Calculated properties

DFT (r2SCAN) gives Zr3SiSe (Cmcm) (+2.4% biaxial strain in the (001) plane) a volume of 21.3 Å³ per atom.

hybrid DFT (HSE06) gives antiperovskite Li3SeH a lattice constant a of 3.918 Å, a density of 2.783 g/cm³ and a mean distance to the nearest neighbour of 2.121 Å. In experiments on it, a = 3.974 Å (cubic antiperovskite, 300 K, powder XRD).

DFT (r2SCAN) predicts that RuPtO4 (Cmmm) (biaxially strained by +2.4% in the (001) plane, cell otherwise fixed) has a lowest optical phonon at the zone centre (negative if imaginary) of 143.2 cm⁻¹.

GLLB-SC gives MgGeN2 (P3m1) (-2% uniaxial strain along [0001]) a theoretical band gap of 1.31 eV. When MgGeN2 (Pna21) is measured, the band gap is 4.28 eV (film, optical transmittance).

DFT (PBEsol) predicts that CsTlSnCl5Br (Imm2) (remark: without LO-TO splitting) has a top optical phonon of 293 cm⁻¹.

DFT (PBEsol) gives In2TiF6 (C2/m) (+4.5% shear, axes [001] and [010]) a lowest optical phonon at the zone centre (negative if imaginary) of 31.00 cm⁻¹, a mean electronic relative permittivity of 4.007 and a long-wavelength refractive index (mean over directions) of 2.002.

DD-RSH-CAM predicts that molybdic oxide (MoO3) (P6_3) has a theoretical smallest direct gap of 4.601 eV. As measured, MoO3 (orthorhombic alpha-MoO3, Pnma) has a smallest direct gap of 3.2 eV (nanostructure, diffuse reflectance spectroscopy).

r²SCAN+SOC gives LiRh6Si4 (P-6m2) a density of states within about 0.4 eV of the Fermi level of 0.406 states/eV per atom.

rVV10 predicts that zinc selenate (ZnSeO4) (I4_1/a) (cell parameters taken from ZnMoO4) (remark: without LO-TO splitting) has a top optical phonon of 698 cm⁻¹.

HSEsol gives AlBN2 (P3m1) (under biaxial strain of -1% in the (0001) plane) a theoretical smallest direct gap of 6.671 eV.

DFT (PBEsol) predicts that Sc2MnIr2Sn (P-3m1) has an energy of formation of -0.54 eV per atom.

DFT (PBEsol) gives tricopper phosphide (Cu3P) (P6_322) a lowest optical phonon at the zone centre (negative if imaginary) of -86.67 cm⁻¹.